Simulation summary

crystal; symmetry; system; method; volume [Å³/atom]; lab value
RuTe2; Pa-3; -; GGA-PBE; 23.2; volume = 21.75 Å³/atom (diffraction)
C2 La3 Sc3 Tl2; No. 115; +3% biaxial strain parallel to (001); PET-OMat-S (machine-learned potential); 24.8; -
ordered Sc0.5In0.5N; No. 123; -; GGA-PBE; 12.3; -
copper(II) oxide; No. 225; -; DFT-LDA; 8.9; CuO (C2/c): volume = 10.13 Å³/atom (diffraction)
TiMn2 Laves phase; -; +1% biaxial strain parallel to (0001); GGA-PBE; 12.7; unstrained TiMn2 (P63/mmc): volume = 13.27 Å³/atom (diffraction)
B1 Gd1 Pt3; No. 191; -; PBE+U; 16.3; -
Pt1 Ru3 Si5 Ti1; No. 99; -; GGA-PBE; 13.5; -
Hf1 V1; No. 187; under an applied pressure of 10 GPa; GGA-PBEsol; 16.6; -